Task: estimate the SCAN+rVV10 result for D03 triiron silicide.
Answer: net moment 1.57 μB per atom
As measured, it has a net moment of 1.2 μB/atom (roughly).

Task: estimate the N12 result for SnPt$_6$Co (space group No. 123) (+2% isotropic strain within the (001) plane).
Answer: net moment 0.41 μB per atom

Task: estimate the optB86b-vdW+U+SOC result for NpBr$_4$ (neptunium(IV) bromide) (space group No. 141).
Answer: net moment 0.40 μB per atom

Q: What does DFT-HSE06 give for Co5Ni3Fe2 (space group Amm2) (on the lattice of Co5Ni3Pt2)?
A: The net moment is 1.84 μB per atom.

Q: What does DFT-PBEsol give for CoRhMnSi (space group No. 216) (-2% isotropic strain within the (001) plane)?
A: The net moment is 1.25 μB per atom.

Q: What does r2SCAN+rVV10 give for cubic perovskite NiTlF$_3$ (+1% isotropic strain within the (110) plane)?
A: The net moment is 0.00 μB per atom.
Measurements on unstrained NiTlF3 (6H, P63/mmc) find a saturation moment per atom of 0.084 μB (77 K).

Task: estimate the SCAN+rVV10 result for GdSbO$_4$ (space group No. 13).
Answer: net moment 1.17 μB per atom

Task: estimate the DFT-PBEsol result for Mn$_2$Pb$_2$STe$_3$ (space group No. 12) (remark: not the ground state).
Answer: net moment 1.22 μB per atom

Q: What does DFT-PBEsol give for Co$_8$WTiTa$_2$ (space group No. 115) (pressurized to 6 GPa)?
A: The net moment is 0.14 μB per atom.

Q: What does DFT (LDA) give for RhMnAsO (space group No. 59) (udud magnetic order)?
A: The net moment is 0.00 μB per atom.

Q: What does DFT-r2SCAN give for Fe$_2$SrBaO$_6$ (space group No. 123)?
A: The net moment is 0.78 μB per atom.

Task: estimate the DFT-HSE06 result for VTi$_4$Se$_8$ (space group No. 12).
Answer: net moment 0.19 μB per atom

Task: estimate the MS-B86bl result for PbMoF6 (space group R-3m).
Answer: net moment 0.25 μB per atom

Task: estimate the PBEsol+U result for GdNbO4 (space group C2/c) (+3% biaxial strain in the (001) plane).
Answer: net moment 1.17 μB per atom

Q: What does DFT-r2SCAN give for Pd$_2$Rh$_2$Co (space group No. 139) (lattice fixed to that of CoPt$_2$Pd$_2$)?
A: The net moment is 0.98 μB per atom.

Q: What does DFT-PBEsol give for Co3PtCu (space group R3m) (at 2.5 GPa)?
A: The net moment is 1.06 μB per atom.